DFT results

Calculations on a (11-20)-oriented surface of ZnMgO2 (P3m1, #156) (t_film = 6.5 Å) with HSE06@PBE yield a theoretical E_gap of 4.00 eV. Experiment gives Mg0.5Zn0.5O (alloy) a band gap of 4.5 eV (film).
Calculations on an isolated sheet of BiSbSeTe2 (R3m, #160) (thickness 1 layer) with HSEsol yield a theoretical E_gap of 1.11 eV.
With HSE03, we obtain for a (1 1 0)-oriented surface of thallium lead iodide (Cmcm, #63) (t_film = 17.5 Å) a theoretical E_gap of 2.86 eV. In the lab, bulk TlPbI3 (Cmcm) shows a band gap of 2.17 eV (single crystal, UV-vis-IR absorption spectroscopy).
Calculations on a (10-10)-oriented surface of wurtzite cadmium telluride (P63mc, #186) (t_film = 4.0 Å) with HSE03 yield a theoretical E_gap of 2.38 eV. When CdTe (P63mc) is measured, the band gap is 1.47 eV (film, UV-Vis absorption).